Simulation summary

SiGe (P-6m2), under biaxial strain of -0.5% in the (0001) plane
functional: PBE0-1/3
calculated smallest direct gap: 2.410 eV

ZnS (P63mc), at 10 GPa
functional: sX-LDA
calculated smallest direct gap: 3.630 eV
experiment: ZnS (zincblende, F-43m) at ambient pressure: band gap = 3.68 eV (300 K)

MgSe (R3m), under uniaxial strain of +2% in the [1-100] direction
functional: HISS
calculated smallest direct gap: 4.018 eV
experiment: unstrained MgSe (zinc blende, F-43m): band gap = 4.05 eV (300 K)

AlSb (F-43m), +2% biaxial (111) strain at constant perpendicular cell length
functional: HSE06
calculated smallest direct gap: 1.743 eV
experiment: unstrained AlSb (F-43m): smallest direct gap = 2.22 eV (300 K, optical)

wurtzite BeS (P63mc), at 4.5 GPa
functional: HSE06
calculated smallest direct gap: 6.291 eV

ScInS$_2$ (R-3m)
functional: HSE03
calculated smallest direct gap: 2.018 eV
hole mass (harmonic mean over directions): 0.286 m_e

wurtzite GaP (P63mc), at 1.5 GPa
functional: RS-DDH
calculated smallest direct gap: 2.144 eV
experiment: GaP (wurtzite, P63mc): band gap = 2.13 eV (nanostructure, 4 K)

NaGaO$_2$ (I-42d), under biaxial strain of -3% in the (100) plane
functional: r2SCAN
calculated smallest direct gap: 3.516 eV

In$_3$AlP$_3$Sb (R3m), strained +1.12% in shear between [0001] and [11-20]
functional: HISS
calculated smallest direct gap: 0.570 eV
energy relative to the unstrained cell: 0.343 meV/atom
shear stress: 0.377 GPa

Mg$_2$STe (P3m1), P = 4 GPa
functional: LDA
calculated smallest direct gap: 1.657 eV

SnHf$_2$SiO$_8$ (C2/m)
functional: TASK
calculated smallest direct gap: 3.485 eV

CsRbK$_2$OI$_2$ (I4mm)
functional: r2SCAN
calculated smallest direct gap: 1.774 eV

In$_5$Al$_2$P$_4$As$_3$ (R3m)
functional: DD-r²SCANH+SOC
calculated smallest direct gap: 1.355 eV

InAl5As3Sb3 (P3m1)
functional: HSE06
calculated smallest direct gap: 1.040 eV

Sc2HfO5 (C2/c)
functional: HSE06
calculated smallest direct gap: 5.954 eV

triclinic InLi$_2$RbBr$_5$Cl (P1), pressure: 1 GPa
functional: DD-r²SCANH
calculated smallest direct gap: 5.949 eV